First-principles data

hexagonal Ba3PbTa2O9 [P63/mmc] / DFT-r2SCAN (remark: doubtful) / m_e* 1.31 m0
B2 AgMg [Pm-3m], using the AgCd cell parameters / DFT-PBEsol / D(E) averaged from about 0.2 eV below to about 0.2 eV above E_F 0.278 states/eV per atom / average electron speed at the Fermi level 12.73 10⁵ m/s
GaBP2 [P3m1] / DFT (LDA) (remark: doubtful: the gap is so narrow that the bands may be inverted) / m_e* 0.33 m0
NaLiLu2O4 [I-4m2] / DFT-PBEsol / G_VRH 72.59 GPa / polycrystalline Young's modulus (Hill) 181.1 GPa / C11 279.4 GPa / C12 107.6 GPa / C13 75.12 GPa / C33 118.2 GPa
Co3NiSi8 [R-3m] / DFT (LDA) / mean atomic volume 12.3 Å³/atom
fcc Fe [Fm-3m] / DFT-PBEsol (remark: not the ground state) / magnetization M 0.00 μ_B/atom; vs experiment: Fe (fcc, Fm-3m): saturation moment per atom 2.5 μB (film, metastable fcc, epitaxial, high-spin, lattice constant 3.65 A)
Pt2CoPdGe2Si2 [Pm] / MACE-MPA-0 (machine-learned potential) / E_form -0.52 eV per atom
indium monoarsenide (InAs), applied [001]–[110] shear of +6.75% / GFN1-xTB (tight binding) (remark: without LO-TO splitting) / highest optical phonon frequency at Γ 230 cm-1; vs experiment: unstrained InAs (zinc blende, F-43m): highest zone-centre phonon 217.3 cm⁻¹ (300 K, Raman)
trigonal InGaAlAs3 [P3m1] / PET-MAD-S 1.6 (machine-learned potential) / B_0 62 GPa
orthorhombic CoNi2Si6 [Immm], (001) plane strained biaxially by -1.6% / DFT (LDA) / a 3.699 Å / cell length b 5.237 Å / c lattice constant 11.40 Å / ρ_calc 5.185 g/cc / average nearest-neighbour interatomic distance 2.275 Å / shortest bond length from Ni to its first coordination sphere 2.279 Å
orthorhombic CaSbCl [Fmmm] / DFT (LDA) (remark: without LO-TO splitting) / highest optical phonon frequency at Γ 272 cm-1
monoclinic cadmium metastannate (CdSnO3) [C2/m], (100) plane strained biaxially by -1.6% / DFT-PBEsol / ΔE vs. the undeformed cell 3.778 meV/atom / half-trace of the in-plane stress tensor (compression negative) -2.598 GPa
tetragonal Ba2HfPbO6 [P4/mmm], +1.2% strain applied along the [001] axis / DFT-PBE (remark: doubtful: the gap is so narrow that the bands may be crossed or inverted) / theoretical E_g^dir 0.396 eV
orthorhombic TiNb2Si6 [C222] / DFT (LDA) / lowest optical-branch frequency at the BZ center (negative for an imaginary mode) 132.8 cm-1
CuGaO2 [Cmc21], +0.8% uniaxial strain along [001] / DFT (LDA) (remark: doubtful) / D(E) averaged from about 0.2 eV below to about 0.2 eV above E_F 0.169 states/eV per atom
tetragonal bismuth oxytelluride (Bi2O2Te) [I4/mmm], using the Bi2O2Se cell parameters / MACE-MPA-0 (machine-learned potential) / G_VRH 42.68 GPa / polycrystalline Young's modulus (Hill) 114.0 GPa / C11 171.4 GPa / C12 111.3 GPa / C13 86.23 GPa / C33 143.6 GPa
rhombohedral GaIn3O6 [R3] / SevenNet-0+D3(BJ) (machine-learned potential) / E_form -1.72 eV per atom
Lu2CdS4 thiospinel, (001) plane strained biaxially by -1.6% / HSE06@PBE / theoretical band gap E_g 2.13 eV; vs experiment: unstrained Lu2CdS4 (Fd-3m): band gap 2.5 eV (powder, 300 K, optical)
hexagonal zinc telluride (ZnTe) [P63mc], +1% strain applied along the [0001] axis / DFT (LDA) / mean atomic volume 28.1 Å³/atom; vs experiment: unstrained ZnTe (F-43m): volume 28.22 Å³/atom (diffraction)
trigonal SnPtS4 [P-3m1] / r2SCAN+rVV10 / mean atomic volume 21.0 Å³/atom
trigonal ScGaN2 [P3m1] / DFT-HSE06 / theoretical band gap E_g 3.29 eV
hexagonal MgCuO2 [P-6m2], (0001) plane strained biaxially by -1% / PET-OMat-S (machine-learned potential) / ΔE vs. the undeformed cell 1.417 meV/atom / half-trace of the in-plane stress tensor (compression negative) -2.134 GPa
rhombohedral Sr2LaRuO6 [R-3], (11-20) plane strained biaxially by +1.5% / vdW-DF / magnetization M 0.30 μ_B/atom
monoclinic TiWGa6 [C2/m] / DFT-r2SCAN / D(E) averaged from about 0.2 eV below to about 0.2 eV above E_F 0.206 states/eV per atom
Pb5STe4 [I4/mmm], at 0.5 GPa / DFT-PBE / mean atomic volume 33.5 Å³/atom
tetragonal KLaCr2O6 [P4/mmm], at 4 gigapascals / DFT-HSE06 / maximum local spin moment 1.745 μ_B
monoclinic MnBiTe3 [C2/m] / r2SCAN+rVV10 (remark: doubtful) / D(E) averaged from about 0.2 eV below to about 0.2 eV above E_F 0.187 states/eV per atom
C14 TaMn2 / MACE-MPA-0 (machine-learned potential) / mean atomic volume 13.0 Å³/atom; vs experiment: volume 13.26 Å³/atom (diffraction)
MgInSe2I [P2/m] / DFT-PBE / mean atomic volume 30.2 Å³/atom
monoclinic aluminum orthotantalate (AlTaO4) [C2/m], (001) plane strained biaxially by -2.4% / DFT-PBE / mean atomic volume 11.6 Å³/atom; vs experiment: unstrained AlTaO4 (C2/m): volume 11.73 Å³/atom (diffraction)
Co3PtSiGe [Pm] / DFT-PBE / D(E) averaged from about 0.4 eV below to about 0.4 eV above E_F 0.795 states/eV per atom / degree of spin polarisation around E_F -32.96 % / maximum local spin moment 0.946 μ_B
orthorhombic V3Mn3Sn2 [Amm2] / DFT-PBEsol / D(E) averaged from about 0.2 eV below to about 0.2 eV above E_F 0.884 states/eV per atom / degree of spin polarisation around E_F 23.21 % / maximum local spin moment 1.447 μ_B